Computed values

With r2SCAN meta-GGA, we obtain for the CsCl-type cesium hydride (110) surface (13.1 Å film) an ionization energy of 3.0 eV. With DFT-LDA, we obtain for a sheet of Si2Te2I (space group P-1) (4 layers) an ionization energy of 5.0 eV. Calculations on the monoclinic Eu2CN2Cl2 (100) surface (space group C2/m) (9.4 Å film) with HSE12 yield an ionization energy of 3.5 eV. With DFT (PBEsol), we obtain for the monoclinic Ga2AlBAs4 (010) surface (space group Cm) (3.8 Å film) an ionization energy of 5.4 eV. Calculations on a sheet of monoclinic AuNbS3 (space group P2_1/m) (1 layer) with r2SCAN+D3(BJ) yield an ionization energy of 5.8 eV. With DFT (PBEsol), we obtain for the cubic zirconium(IV) sulfide (001) surface (space group Fd-3m) (7.7 Å film) an ionization energy of 5.7 eV. Experimentally, ZrS2 (P-3m1) has an ionisation energy of 6.9 eV (single crystal, (001) face, photoemission threshold). Calculations on the orthorhombic cesium peroxide (110) surface (space group Cmce) (10.6 Å film) with DFT-LDA yield an ionization energy of 1.8 eV. With TM, we obtain for the tetragonal lithium aluminum selenide (110) surface (space group I-42d) (4.1 Å film) an ionization energy of 6.3 eV. Calculations on the cubic LiZrRhSn (110) surface (space group F-43m) (4.5 Å film) with optB88-vdW yield an ionization energy of 3.2 eV. Calculations on the (010) surface of LiMnF4 (space group P21/c) (4.6 Å film) with r2SCAN+rVV10 yield an ionization energy of 7.8 eV. With r2SCAN+D3(BJ)-ATM, we obtain for the alpha-vanadium(V) oxide (100) surface (space group Pmmn) (8.8 Å film) (remark: doubtful: the cell isn't fully relaxed) an ionization energy of 7.4 eV. Calculations on the (010) surface of Ge2SeTe (space group Cm) (8.1 Å film) with HSE06 hybrid DFT yield an ionization energy of 5.2 eV.